Formula; Symmetry; Case; Functional; Remark; Result; experiment
AlPS4; P-42c, no. 112; -; PBE+D3(BJ); -; "lattice constant a 5.682 Å; lattice constant c 8.664 Å; density 2.211 g/cm³; mean distance to the nearest neighbour 2.099 Å; shortest distance from Al to another atom 2.261 Å"; -
SrCaHf2O6; P4/mmm, no. 123; -; SevenNet-l3i5 (machine-learned potential); -; volume 14.0 Å³/atom; -
trigonal Te; -; uniaxially strained by +1.6% along [1-100]; revPBE; -; volume 37.1 Å³/atom; unstrained Te (P3121): volume = 34.00 Å³/atom (diffraction)
Ag2CuSn; Pm, no. 6; -; r2SCAN+D3(BJ); -; density of states within about 0.2 eV of the Fermi level 0.250 states/eV per atom; -
GeSSe; P3m1; -; PBE+D3(BJ); -; "elastic constant C44 11.24 GPa; Poisson's ratio (Hill average) 0.266"; -
w-BN; P6_3mc, no. 186; -; GW (G0W0@PBE); -; calculated band gap 6.75 eV; BN (phase not stated): band gap = 6.4 eV (300 K, indirect)
Ba5Cl2Br8; P4/n, no. 85; -; DFT (PBEsol); -; volume 33.8 Å³/atom; -
Ru2Rh3CoAl6; Pmmm, no. 47; uniaxially strained by -3% along [001]; DFT (PBE); -; "lattice constant a 3.028 Å; lattice constant b 4.230 Å; lattice constant c 12.22 Å; density 7.761 g/cm³; mean distance to the nearest neighbour 2.521 Å; shortest distance from Rh to its first shell of neighbours 2.481 Å"; -
HfSi2CGe2; P3m1, no. 156; -; SevenNet-l3i5 (machine-learned potential); -; volume 17.1 Å³/atom; -
Mn2STe; R-3m, no. 166; uniaxial [0001] strain of +2.4%, laterally clamped; DFT (PBEsol); -; "mean Fermi velocity 2.028 10⁵ m/s; largest spin moment on one atom 3.775 μB; energy relative to the unstrained cell 2.149 meV/atom; uniaxial stress, positive in tension 1.720 GPa"; -
C14 Laves phase TiFe2; P63/mmc; -2.4% biaxial strain in the (0001) plane; RPBE; doubtful; volume 12.8 Å³/atom; unstrained TiFe2 (P63/mmc): volume = 12.89 Å³/atom (diffraction)
ZrHfMo2Si4; Pmm2; -; PET-OMat-S (machine-learned potential); -; volume 16.4 Å³/atom; -
Ge3Sn; P-3m1, no. 164; under biaxial strain of -0.8% in the (0001) plane; GFN1-xTB (tight binding); without LO-TO splitting; highest zone-center phonon frequency 236 cm-1; -
Hf3Ge3N8; R3, no. 146; -; DFT (PBE); doubtful; hole mass (harmonic mean over directions) 1.364 m_e; -
GeSe; -; 2D form; DFT (PBE); without LO-TO splitting; highest zone-center phonon frequency 227 cm-1; -
Y2HfSiO7; Cm, no. 8; -; DFT (PBEsol); -; "lattice constant a 6.785 Å; lattice constant b 9.179 Å; lattice constant c 5.183 Å; density 5.201 g/cm³; mean distance to the nearest neighbour 1.858 Å; β of the conventional cell 100.9 °"; -